According to rMS-RPBEl, the (010) surface of AuAg3 (Cmcm) (9.9 Å film) has a WF of 4.45 eV.

According to r²SCAN, mercury substituting for boron (Hg$_{B}$) (next to 2 As and 2 Sb) in B$_{5}$P$_{2}$As$_{2}$Sb (Imm2) (1/25 substitution) has a lattice constant a of 3.424 Å, a b of 3.370 Å, a c-axis length of 24.41 Å, a mean dopant-site bond length (CN = 4) of 2.485 Å and a lattice volume change on a per-atom basis of 3.138 %.

According to r²SCAN, nitrogen substituting for sulfur (N$_{S}$) (site 1 of 3) in Pb$_{5}$CdS$_{3}$Se$_{3}$ (Pmm2) (1/6 substitution) has a ΔE$_{sub}$ of 3.76 eV.

At the GGA-PBEsol level, a neutral native thallium interstitial (Tl$_{i}$) in TlCrOsO$_{6}$ (P312) (27-atom supercell, referenced to the pure elements) shows a ΔE$_{f}$ of 0.10 eV.

According to HSE, phosphorus substituting for arsenic (P$_{As}$) (site 1 of 2) in In$_{4}$NAs$_{3}$ (Amm2) (1/12 substitution) has a D(E) averaged from about 0.4 eV below to about 0.4 eV above E$_{F}$ of 0.104 states/eV per atom.

At the PET-OMat-S (machine-learned potential) level, Sr2Ni3Pd3Sn (P1) shows a bulk elastic modulus of 82 GPa.

At the HSE level, the (100) surface of CaPd2SiP (I4mm) (4.1 Å film) (remark: doubtful: it includes the strain energy of another functional's geometry) shows a surface energy σ of 1.08 J/m2.

When SnS (Pnma) is measured, the ionisation energy is 4.71 eV (single crystal, (100) face, XPS valence band edge and secondary electron cutoff). At the HSE level, the (100) facet of SnS (tin monosulfide) (I4/m) (t$_{film}$ = 11.1 Å) shows an IP of 5.53 eV.